r2SCAN run on O3-LiCoO2 (remark: without LO-TO splitting) finished: highest optical phonon frequency at Γ = 609 1/cm; vs measured: highest zone-centre phonon 595 cm⁻¹ (rhombohedral layered, Raman spectroscopy)
PET-OMAD-S (machine-learned potential) run on yttrium indium scandium nitride YIn2ScN4 in No. 6 (remark: without LO-TO splitting) finished: highest optical phonon frequency at Γ = 616 1/cm